formula, space group, system, functional, result, experiment
WMoO6, Amm2, -, CHGNet 0.3.0 (machine-learned potential), lowest zone-centre optic mode frequency (negative when imaginary) -68.64 cm⁻¹, -
defect chalcopyrite zinc gallium selenide, -, "biaxial ε_∥ = -1%, (001) plane", PBEsol, atomic volume 23.3 Å³ per atom, -
cubic SrTiO3, Pm-3m, -, PBEsol, atomic volume 11.8 Å³ per atom, volume = 11.85 Å³/atom (diffraction)
Ag4Cu3In3, #38, at 20 gigapascals, PET-OMat-S (machine-learned potential), atomic volume 15.2 Å³ per atom, -
TaSnS3Te, #156, -, PBE+D3(BJ), DOS within ~0.2 eV of E_F 0.479 states/eV per atom, -
FeCoNi2, #216, -, r2SCAN, magnetic moment 1.49 μ_B/atom, -
InAlSe3, #8, -, r2SCAN, ρ_calc 5.120 g/cm^3; ⟨d_NN⟩ 2.516 Å; unit cell dimension a 16.71 Å; b 3.937 Å; c 7.603 Å; cell angle beta (conventional cell) 100.9 °, -
VPtSSe3, #156, -, rev-vdW-DF2, atomic volume 20.1 Å³ per atom, -